Calculated properties

When CuTcO4 in R-3 is calculated with r²SCAN+U+rVV10, the density is 3.86 g/cm³ and the energy above competing phases is 51 meV/atom.
We ran r²SCAN+rVV10 on a (010)-oriented surface of LaReO4(CO3) in Pca2_1 and found that its ionization energy is 8.32 eV.
When ordered ZrTe0.5S1.5 in P-3m1 is calculated with r²SCAN+rVV10, the net moment is 0.00 μB/atom.
We ran HSE06 on MgGaSiN3 in P2_1 and found that its calculated band gap is 4.83 eV.
We ran HSE06 on RbKSi4O9 in R3 and found that its calculated least direct gap is 5.70 eV.
We ran RPBE on a (010)-oriented surface of Nd2NiIn in Cmcm (remark: relaxed again to a volume 10% larger than its try's) and found that its adsorption energy of N by RPBE is -1.28 eV.
When the (012) surface of HfB4O8 in Pnma is calculated with r²SCAN, the surface energy is 0.92 J/m2.
Measurements on NaInS2 (R-3m) find a volume of 20.76 Å³/atom (diffraction). When NaInS2 in R-3m is calculated with r²SCAN, the volume is 21.0 Å³/atom.
We ran HSE06 on ordered Zr0.25Ti0.75O2 in Pca2_1 and found that its calculated least direct gap is 4.32 eV.
When the (102) surface of FeCu2Al7 in P4/mnc (no spin) is calculated with r²SCAN, the work function is 4.20 eV.
When a (111)-oriented surface of BaMn3(P2O7)2 in P2_1/c is calculated with r²SCAN+U, the surface energy is 0.75 J/m2.
When AgTiF7 in P2/c is calculated with r²SCAN+rVV10, the density is 3.62 g/cm³, the energy above competing phases is 49 meV/atom and the cohesive energy is 4.09 eV/atom.
We ran r²SCAN on RhTiVO6 in P2_1 and found that its density is 5.23 g/cm³, its energy above competing phases is 22 meV/atom and its cohesive energy is 5.86 eV/atom.
Measurements on Bi2MoO6 (aurivillius, Pca21) find a band gap of 2.7 eV. We ran HSE06 on Bi2MoO6 in Aea2 and found that its calculated band gap is 3.51 eV.
When Ra2GeO4 in Cmce is calculated with r²SCAN, the energy of formation is -2.58 eV/atom.
We ran r²SCAN on Zr25Te48 in P-31m and found that its bulk modulus is 24 GPa.
Experiment gives Tl2C2O4 (P21/c) a volume of 15.88 Å³/atom (296 K, diffraction). We ran r²SCAN+rVV10 on Tl2C2O4 in Pbam and found that its volume is 15.2 Å³/atom.
When Ca6AlSi2 in Pnma is calculated with r²SCAN, the density is 2.10 g/cm³, the energy above competing phases is 36 meV/atom and the cohesive energy is 3.22 eV/atom.
When TlVO2F2 in Cmcm is calculated with r²SCAN+rVV10, the density is 5.44 g/cm³ and the cohesive energy is 4.88 eV/atom.
We ran a fit to the RPA's screening (on r²SCAN's bands) on MgZn3Te4 in I-42m and found that its inverse range of the screening is 1.14 Å⁻¹.
When a (010)-oriented surface of Ca3Zn2Ge3 in Cmcm is calculated with r²SCAN (remark: on (010), N next to Ca, H to Ca and Ge), the barrier to splitting gaseous NH3 in r2SCAN is 0.09 eV, the barrier to splitting adsorbed NH3 in r2SCAN is 0.93 eV, the transition-state energy for splitting NH3 in r2SCAN is 0.09 eV and the energy of NH3's fragments side by side in r2SCAN is -0.70 eV.
When the (02-21) surface of Fe8Ga in R-3 is calculated with r²SCAN, the work function is 3.97 eV.
We ran r²SCAN+rVV10 on InCrNbO7 in P-1 and found that its shear modulus is 19 GPa and its Young's modulus is 48 GPa.
When a (111)-oriented surface of Ta3Ir4Al2Sb3 in P-43m is calculated with r²SCAN+rVV10 (remark: may be polar), the surface energy is 2.04 J/m2.